Simulation summary

formula & space group & case & method & remark & result & experimental value \\
\hline
ScAlGeO & R3̄m, no. 166 & - & r2SCAN & - & average DOS within approximately ±0.2 eV of the Fermi level 0.103 states/eV per atom & - \\
spinel lithium orthomolybdate & - & - & PBEsol & - & volume 10.6 A^3/atom & Li2MoO4 (R-3): volume = 13.49 Å³/atom (150 K, diffraction) \\
Pt3Cd3Ga2 & Pmm2 & - & LAK & doubtful: it includes the strain energy of another functional's geometry & formation energy per atom -0.16 eV/atom & - \\
AgBiO2 & P4mm & - & SCAN & doubtful: the gap is so narrow that the bands may be crossed or inverted & computed band-gap energy 0.12 eV & - \\
NaLaZr2O6 & Imm2 & - & AM05 & doubtful: it includes the strain energy of another functional's geometry & energy relative to the I4̄2m phase -14.75 meV/atom & - \\
Pb2InNbO6 & P4/mmm & on the lattice of Pb2InVO6 & PBEsol+U & - & computed lowest direct bandgap 1.298 eV & - \\
Co₂InSb & P2₁, no. 4 & at 4 GPa & MACE-MPA-0 (machine-learned potential) & - & volume 15.3 A^3/atom & - \\
GdAuIn & P6̄2m, no. 189 & - & WC & - & largest atomic spin magnetic moment 6.960 μB & - \\
3R-WS2 & R3m & -1.2% biaxial strain in the (0001) plane & LDA & - & computed band-gap energy 0.85 eV & unstrained WS2 (3R, R3m): optical gap = 2.07 eV \\
MoAl & Cmmm, no. 65 & +3% uniaxial strain along [100] & PBEsol & without LO-TO splitting & highest-frequency Γ mode without LO–TO splitting 358 cm⁻¹ & - \\
MgScGaO4 & R3m & -0.5% uniaxial strain along [0001] & PBEsol & - & strain energy per atom 0.176 meV/atom; uniaxial tensile stress (negative in compression) -0.853 GPa & - \\
cubic perovskite RbMgF3 & Pm-3m & - & LDA & - & formation energy per atom -3.77 eV/atom & - \\
ScLuO₃ & R32, no. 155 & - & MACE-MPA-0+D3(BJ) (machine-learned potential) & - & lowest zone-center optical phonon frequency (negative if imaginary) 147.0 cm⁻¹ & - \\
Sn₂PbSi & R3m, no. 160 & - & r2SCAN & - & density ρ 6.004 g/cm^3; mean distance to the closest neighbouring atom 2.687 angstrom; unit cell dimension a 4.521 angstrom; cell length c 22.16 angstrom; mean distance between the lead site and the 4 closest atoms 2.786 angstrom & - \\
Mn₃Ir & P6₃/mmc, no. 194 & +0.8% biaxial strain in the (10-10) plane & PBE & - & volume 11.8 A^3/atom & - \\
Nb₃ZrN₄ & Pm3̄m, no. 221 & - & PBE & - & computed band-gap energy 0.00 eV & - \\
H-LaBO3 & P21/m & +2% uniaxial strain along [001] & PBE & - & electron effective mass m* 2.28 m_e & - \\
ordered Cd₀.₂₅Hg₀.₇₅Se₀.₅Te₀.₅ & Pm, no. 6 & - & PET-OMAD-S (machine-learned potential) & without LO-TO splitting & highest-frequency Γ mode without LO–TO splitting 161 cm⁻¹ & - \\
SrCaHfTaO₆ & I4̄, no. 82 & - & MACE-MPA-0 (machine-learned potential) & without LO-TO splitting & highest-frequency Γ mode without LO–TO splitting 702 cm⁻¹ & - \\
ordered Sn₀.₅Si₀.₅O₂ & Cmmm, no. 65 & -1% biaxial strain in the (001) plane & rigid-ion Morse (force field) & - & volume 10.0 A^3/atom & - \\
Ge11C & P3m1 & - & MACE-MPA-0 (machine-learned potential) & - & volume 21.6 A^3/atom & - \\
KNa₂Co₂O₄ & Fdd2, no. 43 & - & PBE+U & - & unit cell dimension a 5.402 angstrom; b-axis lattice constant 11.04 angstrom; cell length c 17.11 angstrom & - \\
cubic pyrochlore calcium pyrotantalate & - & - & MACE-MPA-0 (machine-learned potential) & - & formation energy per atom -3.21 eV/atom & - \\
ordered Si₀.₅Ge₀.₅ & Cc, no. 9 & -1% biaxial strain in the (010) plane & Tersoff (force field) & - & volume 21.0 A^3/atom & - \\